At the HSE06 level, neutral $\mathrm{V_{Pb}}$ in Tl$_2$PbHfSe$_4$ (space group C2/c, No. 15) (32-atom supercell) shows a computed maximum gap around the Fermi energy of 1.071 eV and a computed E$_{gap}$ (HOMO-LUMO) of 0.000 eV.
According to SG4, Cu2CdSnS4 (space group Pmn21) has a computed maximum gap around the Fermi energy of 0.482 eV and a computed E$_{gap}$ (HOMO-LUMO) of 0.034 eV. As measured, Cu2CdSnS4 (I-42m) has a band gap of 1.38 eV.
At the TASK level, $\mathrm{N_{O}}$ (next to 1 W) in ordered BaW$_{0.5}$Mo$_{0.5}$O$_4$ (space group I$\bar{4}$, No. 82) (1 out of 16) shows a computed maximum gap around the Fermi energy of 2.756 eV and a computed E$_{gap}$ (HOMO-LUMO) of 1.229 eV.
According to LDA, $\mathrm{Ni_{N}}$ in CN (space group Pnnm, No. 58) (1 out of 24) (remark: doubtful) has a computed maximum gap around the Fermi energy of 1.371 eV.
At the HSE06 level, neutral $\mathrm{V_{Te}}$ (site 2 of 4) in ordered MoS$_{0.25}$Se$_{0.75}$Te (space group P1, No. 1) (24-atom supercell) shows a computed maximum gap around the Fermi energy of 0.671 eV and a computed E$_{gap}$ (HOMO-LUMO) of 0.671 eV.
According to r2SCAN, $\mathrm{Na_{Pb}}$ (site 4 of 4) in Pb$_7$STe$_6$ (space group P$\bar{1}$, No. 2) (1 out of 14) has a computed maximum gap around the Fermi energy of 1.014 eV and a computed E$_{gap}$ (HOMO-LUMO) of 0.000 eV.
According to GW (G0W0 from r²SCAN), MgCd$_5$HgTe$_7$ (space group P1, No. 1) has a computed maximum gap around the Fermi energy of 1.487 eV and a computed E$_{gap}$ (HOMO-LUMO) of 1.487 eV.
According to HISS, neutral $\mathrm{Na_{Sn}}$ (6-fold site) in ordered K$_{0.5}$Na$_{0.5}$SnCl$_3$ (space group R3, No. 146) (30-atom supercell) has a computed maximum gap around the Fermi energy of 2.427 eV, a computed E$_{gap}$ (HOMO-LUMO) of 1.137 eV, a total spin moment per cell of 1 Bohr magnetons and a maximum local spin moment of 0.311 Bohr magnetons.